First-principles data

| crystal | symmetry | system | method | remark | result | experimental value |
|---|---|---|---|---|---|---|
| La6MnZnN2 | I4/mmm | -1.2% biaxial strain in the (110) plane | r²SCAN | doubtful | ΔE vs. the undeformed cell 1.887 meV/atom; avg. in-plane stress (+ = tension) -1.016 GPa | - |
| SrFe2O6 | P-31m | - | AM05 | not the ground state | calculated energy gap 0.00 eV | - |
| Mn3Pt2 | P4/mmm | - | PET-OMat-S (machine-learned potential) | not the ground state | enthalpy of formation -0.27 eV atom⁻¹ | - |
| trigonal BaSi2 | - | - | DFT-LDA | - | average volume per atom 23.9 Å3/atom | volume = 25.20 Å³/atom (diffraction) |
| Ca2AuGa3 | Cm | - | GGA-PBEsol | - | bulk modulus B 64 GPa | - |
| B2 CoTi | Pm-3m | - | PBEsol+DMFT | - | maximum PM-phase persistent d-shell moment 0.482 μ_B; maximum short-time (τ = 0) d-shell moment 1.625 μ_B; effective mass enhancement 1.686 | - |
| WZrSi2 | P21/m | - | r²SCAN | - | N(E) within ~0.2 eV of E_F 0.352 states/eV per atom | - |
| Ruddlesden–Popper Sr4Ti3O10 | - | -0.5% biaxial strain in the (001) plane | rigid-ion Morse (force field) | - | average volume per atom 12.8 Å3/atom | - |